DFT results

Q: What does LDA (VWN) give for Co1 Ir3 Nb2 in R-3m?
A: The net spin moment is 0.0 Bohr magnetons per atom.

Task: estimate the DFT-HSE06 result for Ag8 Cu1 Ni1 in Cmmm (biaxial ε∥ = +1.5%, (001) plane).
Answer: mean density of states in a window of roughly ±0.2 eV centred on EF 0.238 states/eV per atom, energy relative to the unstrained structure 2.057 meV atom⁻¹ and mean in-plane normal stress in the tension-positive convention 1.274 GPa

Q: What does DFT-r2SCAN give for Hg3 Se4 Te2 Zn3 in Cm (at a pressure of 0.5 GPa)?
A: The lowest q = 0 optical phonon frequency ν_opt (minus sign if imaginary) is 16.70 1/cm.

Task: estimate the DFT-r2SCAN result for Br2 Cl3 Cs2 I1 Th1 in Fmm2.
Answer: one-third of the trace of the high-frequency dielectric tensor 2.844 and isotropically averaged refractive index n(λ → ∞) 1.686

Task: estimate the mBJ result for Hf1 Mg1 O3 in R-3 (remark: doubtful).
Answer: hole effective mass mh* harmonically averaged over directions 2.768 m₀

Task: estimate the PET-OMat-S (machine-learned potential) result for La2 O2 Se1 in P-3m1 (at a pressure of 2 GPa).
Answer: mean atomic volume 20 Å³ per atom
Measurements on La2 O2 Se1 (P-3m1) at ambient pressure find a volume of 20.44 Å³/atom (diffraction).

Q: What does HSE06+BSE give for Al1 B3 N4 in P-4m2 (at a pressure of 3 GPa)?
A: The n(589 nm) with excitonic effects is 2.156.

Q: What does HSE12 give for Bi1 In1 O2 Y6 in Fm-3m?
A: The mean density of states in a window of roughly ±0.4 eV centred on EF is 0.690 states/eV per atom.

Task: estimate the PET-MAD-S 1.6 (machine-learned potential) result for F6 Fr2 Hf1 in P-3m1.
Answer: mean atomic volume 22 Å³ per atom

Task: estimate the DFT-PBEsol result for F6 Mo1 Sr1 in P312.
Answer: net spin moment 0.2 Bohr magnetons per atom

Q: What does DFT-r2SCAN give for Ag2 Au2 Ba1 Ca1 in P-3m1?
A: The mean atomic volume is 26 Å³ per atom.

Q: What does DFT-r2SCAN give for O4 Pt1 Ru1 in Cmmm (at a pressure of 6 GPa)?
A: The lattice parameter a is 6.327 Å, the unit-cell parameter b is 6.336 Å, the lattice parameter c is 3.122 Å, the density is 9.559 g/cc, the average nearest-neighbor distance is 1.948 Å and the shortest Ru nearest-neighbour distance is 1.927 Å.